tetragonal NaCuZnSnSe₄ (I4̄, no. 82) was studied in r2SCAN meta-GGA, where its crystallographic density Dx equals 4.746 g/cm³, its average distance from each atom to its closest neighbor equals 2.507 Å, its lattice parameter a equals 5.938 Å, its cell length c equals 11.64 Å and its average distance from the Zn site to its 4 nearest neighbors equals 2.460 Å.
Within GAM, hexagonal NaICl₂ (P6₃/mmc, no. 194) is found to have a min. optical phonon freq. at Γ (imag. as negative) of 26.79 cm-1, an orientationally averaged electronic relative permittivity εr,∞ of 3.097 and a static refractive index n(0) averaged over directions of 1.760.
orthorhombic ZrNi₅ (Cmmm, no. 65) (+0.8% uniaxial strain along [010]) was studied in r2SCAN meta-GGA, where its average DOS within approximately ±0.2 eV of the Fermi level equals 0.997 states/eV per atom, its energy relative to the unstrained structure equals 0.382 meV per atom and its uniaxial stress (tension positive) equals 0.990 GPa.
tetragonal ZrTaMo₂Ge₂ (P4mm, no. 99) was studied in LAK (remark: doubtful: it includes the strain energy of another functional's geometry), where its formation enthalpy equals -0.31 eV per atom.
Within GGA-PBEsol, cubic Ni₂In (Fd3̄m, no. 227) (remark: without LO-TO splitting) is found to have a highest optical phonon frequency at Γ of 333 cm-1.
Within r2SCAN meta-GGA, orthorhombic Mg₄Bi₂AsPO₁₂ (Amm2, no. 38) is found to have a formation enthalpy of -2.28 eV per atom.
TiPtCu2 (P4/mmm) was studied in OFR2, where its average volume per atom equals 13.5 A^3/atom.
Within MN12-L, cubic LiMgAs (F4̄3m, no. 216) is found to have a theoretical VBM–CBM gap of 1.69 eV.
Within MACE-MPA-0 (machine-learned potential), RuCo3Al4 (P4/mmm) is found to have an average volume per atom of 12.1 A^3/atom.
Within r2SCAN meta-GGA, tetragonal RbF₂ (I4/mmm, no. 139) (+2% uniaxial strain along [100]) (remark: without LO-TO splitting) is found to have a highest optical phonon frequency at Γ of 420 cm-1.
cubic ZrNi₄Ag (F4̄3m, no. 216) (+1.2% biaxial strain in the (001) plane) was studied in r2SCAN meta-GGA, where its crystallographic density Dx equals 9.138 g/cm³, its average distance from each atom to its closest neighbor equals 2.521 Å, its shortest Ni–neighbor distance in the first coordination shell equals 2.386 Å, its distance from Ni to its farthest first-shell neighbor equals 2.436 Å and its out-of-plane strain normal to (001) equals -1.083 %.
Within GGA-PBEsol, CoNi4Al5 (P4/mmm) is found to have a formation enthalpy of -0.66 eV per atom.
BaSe3 (Pc) was studied in GGA-PBEsol, where its min. optical phonon freq. at Γ (imag. as negative) equals 21.76 cm-1.
Within r2SCAN meta-GGA, monoclinic Na₂TlInBr₄ (P2/m, no. 10) (-3% uniaxial strain along [100]) (remark: without LO-TO splitting) is found to have a highest optical phonon frequency at Γ of 158 cm-1.
Within MEAM (force field), orthorhombic TiNi₅ (Cmmm, no. 65) (-1% uniaxial strain along [001]) is found to have a min. optical phonon freq. at Γ (imag. as negative) of 142.3 cm-1.
CrAl2 (P6/mmm) was studied in GGA-PBEsol, where its average DOS within approximately ±0.2 eV of the Fermi level equals 0.706 states/eV per atom and its average Fermi velocity equals 2.469 10⁵ m/s.
When BaCO3 (Pnma) at ambient pressure is measured, the volume is 15.23 Å³/atom (298 K, diffraction). Within vdW-DF-cx, monoclinic BaCO3 (P21/m) (at 8 GPa) is found to have an average volume per atom of 11.9 A^3/atom.
hexagonal Pt₂B (P6₃/mmc, no. 194) (+1.5% biaxial strain in the (0001) plane) was studied in PET-OMat-S (machine-learned potential), where its average volume per atom equals 13.2 A^3/atom.
Within SOGGA11, tetragonal LiAg₂SbS₄ (I4̄, no. 82) (-1% uniaxial strain along [110]) is found to have an energy relative to the unstrained structure of 0.463 meV per atom and a uniaxial stress (tension positive) of -0.411 GPa.
Within rVV10, Co2CrS4 (P-42m) is found to have a min. optical phonon freq. at Γ (imag. as negative) of 115.3 cm-1.
rhombohedral Ca₂PtGaO₆ (R3̄, no. 148) was studied in GGA-PBEsol, where its polycrystalline transverse sound velocity equals 2.513 km/s and its Debye temperature from elastic constants equals 377.8 K.
Within LDA (VWN), hexagonal TiNiGe (P6̄2m, no. 189) (on the lattice of TiPdGe) is found to have an average DOS within approximately ±0.2 eV of the Fermi level of 0.719 states/eV per atom.
tetragonal HfTi₂AlB (P4/mmm, no. 123) (on the lattice of HfTi2InB) was studied in r2SCAN meta-GGA, where its min. optical phonon freq. at Γ (imag. as negative) equals 154.7 cm-1.
monoclinic ordered YAl₀.₅In₀.₅O₃ (Cm, no. 8) was studied in HSE06 hybrid DFT, where its min. optical phonon freq. at Γ (imag. as negative) equals 86.30 cm-1.
orthorhombic BaPb₂O₃ (Imma, no. 74) was studied in GGA-PBEsol, where its min. optical phonon freq. at Γ (imag. as negative) equals -69.44 cm-1, its orientationally averaged electronic relative permittivity εr,∞ equals 5.405 and its static refractive index n(0) averaged over directions equals 2.325.
In the lab, Fe3Sn (P63/mmc) shows a saturation moment per atom of 1.7 μB (single crystal, 2 K, SQUID magnetometry). Within HSE12s, D019 Fe₃Sn (P6₃/mmc, no. 194) (remark: doubtful: the cells may be in different spin or electronic states, so their differences needn't come from the stated change) is found to have a magnetization M of 2.32 μB per atom.
GeSi3 (P-4m2) (at 3 GPa) was studied in GGA-PBEsol, where its change in cell volume equals -3.130 %.
Within HSE06 hybrid DFT, orthorhombic ZrTiNbAu (Cmm2, no. 35) is found to have a theoretical VBM–CBM gap of 0.00 eV.
cubic TaRhAgCu (F4̄3m, no. 216) (on the lattice of TaRhCoCu) was studied in AM05, where its average DOS within approximately ±0.2 eV of the Fermi level equals 0.836 states/eV per atom and its average Fermi velocity equals 2.864 10⁵ m/s.
As measured, unstrained NiSn (P63/mmc) has a volume of 18.18 Å³/atom (diffraction). Within HSE06 hybrid DFT, hexagonal NiSn (P6₃/mmc, no. 194) (+0.75% uniaxial strain along [0001]) is found to have an average volume per atom of 16.9 A^3/atom.
Within r2SCAN meta-GGA, monoclinic Ba₂YAg₅S₆ (C2/m, no. 12) (+1% biaxial strain in the (010) plane) is found to have an energy relative to the unstrained structure of 1.505 meV per atom and a mean in-plane stress σ∥ (positive = tensile) of 1.024 GPa.
Within GGA-PBEsol, Mg2CdZnS4 (Cm) is found to have a formation enthalpy of -1.07 eV per atom.